DFT results

Compound; Space group; System; Method; Remark; Magnetic moment [μB/atom]; experiment
monoclinic Mg1 Mn3 S1 Se1 Te2; Pm; -; r2SCAN; not the ground state; 1.9; -
La2Co2PbSi; P4mm; on the lattice of La2Co2GeSi; r2SCAN+rVV10; -; 0.2; -
rhombohedral Co4 Ga3 Mn1; R-3m; (0001) plane strained biaxially by -2.4%; HSE06; doubtful: the run may have ended in a false, metastable or unconverged electronic or spin state; 1.2; -
Heusler FeCo2Ga; -; uniaxial ε_[111] = +1.5%, ε⊥ = 0; LDA; -; 1.2; unstrained FeCo2Ga (Fm-3m): saturation moment per atom = 1.292 μB
rhombohedral Cr1 F6 Y1; R-3; (0001) plane strained biaxially by -3%; WC; -; 0.4; -
monoclinic S4 Ti1 V1; P2/m; -; vdW-DF-C09; -; 0.0; -
trigonal Al1 Fe3 Ni2; P3m1; -; PBEsol+SOC; -; 1.3; -
orthorhombic Mn1 Ni5; Cmmm; -; r2SCAN+rVV10; -; 1.2; -
tetragonal Cr1 Fe2 N1 Sc1; P4/mmm; -; r2SCAN+SOC; -; 0.3; -
orthorhombic Co5 Ga1 Mo1 Rh1; Pmmm; -; r2SCAN; doubtful; 0.7; -
tetragonal Mn1 Nb2; I4/mcm; -; WC; -; 0.3; -
monoclinic Fe5 Rh1; C2/m; -; r2SCAN; -; 2.5; -
monoclinic Pd3 Sc2 V1; P2/m; -; PBEsol; -; 0.5; -
monoclinic Cu2 Ge1 Mn1 Se3 Te1; Cm; -; HSEsol; -; 0.6; -
monoclinic Br2 Co1 F2 K2; C2/m; (001) plane strained biaxially by -1%; HSE06; -; 0.4; -
MnFe2Ni3; P4/mmm; -; MS1; -; 2.0; -